[PET-OMat-S+D3(BJ) (machine-learned potential)] Be2BO3H [#167], +3% biaxial strain in the (0001) plane: E_strain = 21.37 meV per atom, half-trace of the in-plane stress tensor (compression negative) = 11.46 GPa
[HSE] Fr3RbAg4 [Pmmm]: calculated band-gap energy = 0.00 eV
[GGA-PBEsol] Zr4CrN5 [#166]: average volume per atom = 11.1 Å³/atom
[MACE-MPA-0 (machine-learned potential)] LaRh2O6 [#162], +2.4% biaxial strain in the (10-10) plane: E_strain = 8.625 meV per atom, half-trace of the in-plane stress tensor (compression negative) = 4.130 GPa
[r²SCAN] Fe5Co6In [#71]: magnetic moment = 2.08 Bohr magnetons per atom
[HSE] MgCd3Te4 [Pm-3m]: formation energy from the elements = -0.53 eV per atom
[vdW-DF2] NaLiRu2S6 [C2] (remark: doubtful: it includes the strain energy of another functional's geometry): formation energy from the elements = -0.58 eV per atom
[SG4] ordered Zr0.25Ti0.75O2 [#6], +2.4% uniaxial strain along [010], other dimensions held: harmonic mean of the directional hole effective masses = 1.587 m_0, E_strain = 5.912 meV per atom, σ_uniaxial (tensile > 0) = 6.877 GPa
[PET-OMAD-S (machine-learned potential)] orthorhombic tungsten phosphide, +1.5% uniaxial strain along [010], other dimensions held: E_strain = 3.114 meV per atom, σ_uniaxial (tensile > 0) = 4.490 GPa
[HSE12s] CoRuAg16 [#12]: magnetic moment = 0.22 Bohr magnetons per atom
[r²SCAN] La2Mo4O15 [#14], +1% biaxial strain in the (001) plane: length of lattice vector a = 9.164 angstrom, length of lattice vector b = 12.94 angstrom, c-axis lattice parameter = 13.97 angstrom, theoretical density = 4.776 g/cm3, avg. NN distance rNN = 1.820 angstrom, shortest Mo nearest-neighbour distance = 1.712 angstrom; vs expt.: La2Mo4O15 (P21/c): a = 9.036 Å (X-ray and neutron powder diffraction, on the paper's own axes)
[r²SCAN] orthorhombic dichromium boride, +3% uniaxial strain along [100]: length of lattice vector a = 4.315 angstrom, length of lattice vector b = 7.237 angstrom, c-axis lattice parameter = 14.44 angstrom, theoretical density = 6.765 g/cm3, avg. NN distance rNN = 2.156 angstrom, shortest B nearest-neighbour distance = 2.107 angstrom; vs expt.: Cr2B (Fddd): a = 4.261, b = 7.402, c = 14.704 Å (powder, X-ray diffraction, on the paper's own axes); unstrained Cr2B (orthorhombic, Fddd): density 6.53 g/cm³ (calculated from the unit cell)
[LDA] C2H4N4 [#14], at 0.5 GPa: harmonic mean of the directional hole effective masses = 4.862 m_0
[MACE-MPA-0 (machine-learned potential)] cesium calcium iodide (CsCaI3) [#63]: average volume per atom = 46.1 Å³/atom
[LDA] fluorite TiO2 [Fm-3m]: calculated band-gap energy = 1.02 eV; vs expt.: TiO2 (phase not stated): band gap 3.05 eV (at T above 800 K)
[LDA] KLaZrSnO6 [#82]: calculated band-gap energy = 3.60 eV
[PBEsol+DMFT] L12 FePd3: largest screened d-shell local moment in the paramagnetic phase = 2.991 Bohr magnetons, maximum instantaneous local moment of a d shell = 3.100 Bohr magnetons
[GGA-PBEsol] Y2Nb2CSi2 [C2/m], on the lattice of Y2Cr2CSi2: calculated band-gap energy = 0.00 eV
[MS1] RuPtP [#216]: density of electronic states g(E) within roughly 0.2 eV on either side of the Fermi level = 0.312 states/eV per atom, average vF = 9.267 10⁵ m/s
[GGA-PBEsol] Mg3WN4 [#121]: average volume per atom = 12.9 Å³/atom
[GGA-PBEsol] Pb3Nb2HfO9 [#164]: formation energy from the elements = -2.20 eV per atom
[PET-OMAD-S (machine-learned potential)] NaBaP [#216]: G_VRH = 5.09 GPa, VRH-averaged elastic modulus E = 14.38 GPa, single-crystal elastic constant C11 = 45.18 GPa, single-crystal elastic constant C12 = 18.48 GPa, single-crystal elastic constant C44 = 2.31 GPa, VRH Poisson's ratio = 0.412
[vdW-DF-C09] Zr4VC3N2 [#166]: density of electronic states g(E) within roughly 0.2 eV on either side of the Fermi level = 0.267 states/eV per atom
[GGA-PBE] κ-Zr9Mo4Fe: magnetic moment = 0.00 Bohr magnetons per atom